Calculated properties

r2SCAN+D3(BJ) run on Li2Sc2Sr3O5Se2 [I4/mmm] finished: V/N = 16.2 Å³/atom
PET-OMAD-S+D3(BJ) (machine-learned potential) run on ordered Zn0.4Mg0.6Te [I-4m2] finished: V/N = 29.9 Å³/atom
DFT (LDA) run on ReGe [P213] finished: V/N = 14.3 Å³/atom
GFN1-xTB (tight binding) run on SiSn [P-4m2] finished: V/N = 27.0 Å³/atom
DFT-HSE06 run on Ce4Mn4Si3Ge [I4mm] finished: V/N = 18.4 Å³/atom
DFT-r2SCAN run on AuLiPd6Pt4 [I4/mmm] finished: V/N = 15.0 Å³/atom
PET-MAD-S 1.6 (machine-learned potential) run on Ga3BaSi [I4mm] finished: V/N = 21.8 Å³/atom
DFT-PBEsol run on Mg2Ga2O5 [R3m] finished: V/N = 11.0 Å³/atom
DFT-PBEsol run on CaAg2SiTe4 [I-42m] finished: V/N = 31.8 Å³/atom
r2SCAN+D3(BJ)-ATM run on ZrScN [P-6m2] finished: V/N = 15.8 Å³/atom
PBE0 run on ordered In0.25Al0.75Sb [P3m1], ε_biax = +1% in the (11-20) plane finished: V/N = 31.1 Å³/atom
r2SCAN+rVV10 run on AuNi2ZnN [P4/mmm] finished: V/N = 11.6 Å³/atom
DFT-HSE06 run on Al2Ga2AsSb3 [P3m1], ε_biax = +1% in the (11-20) plane finished: V/N = 28.1 Å³/atom
DFT-r2SCAN run on K3Ta2BiO9 [P-3m1], +0.75% biaxial strain in the (0001) plane finished: V/N = 13.3 Å³/atom
PET-OMat-S (machine-learned potential) run on cubic perovskite HgCsF3 [Pm-3m] finished: V/N = 20.4 Å³/atom; vs observed: volume 19.09 Å³/atom (diffraction)
DFT-HSE06 run on In2Pt2CdMg [P-4m2], ε_biax = -2% in the (001) plane finished: V/N = 21.4 Å³/atom
DFT (LDA) run on zinc-blende AlP [F-43m] finished: V/N = 20.1 Å³/atom
DFT-PBEsol run on PbGe3C2 [P3m1], 5 GPa finished: V/N = 16.8 Å³/atom
DFT-PBEsol run on CsRbCa2As2 [P4mm] finished: V/N = 35.0 Å³/atom
DFT-r2SCAN run on Ba2SeH2 [I4/mmm], ε_biax = +1% in the (100) plane finished: V/N = 24.7 Å³/atom
DFT (LDA) run on Ge2Se3 [R-3m] finished: V/N = 20.9 Å³/atom
r2SCAN+D3(BJ) run on AlIn2Se2S2 [C2/m] finished: V/N = 21.6 Å³/atom
DFT-r2SCAN run on ZnSiAs2 [R3m], +2% biaxial strain in the (11-20) plane finished: V/N = 22.3 Å³/atom
vdW-DF3-opt1 run on Cs2Sr2AsBi [P4mm] finished: V/N = 43.4 Å³/atom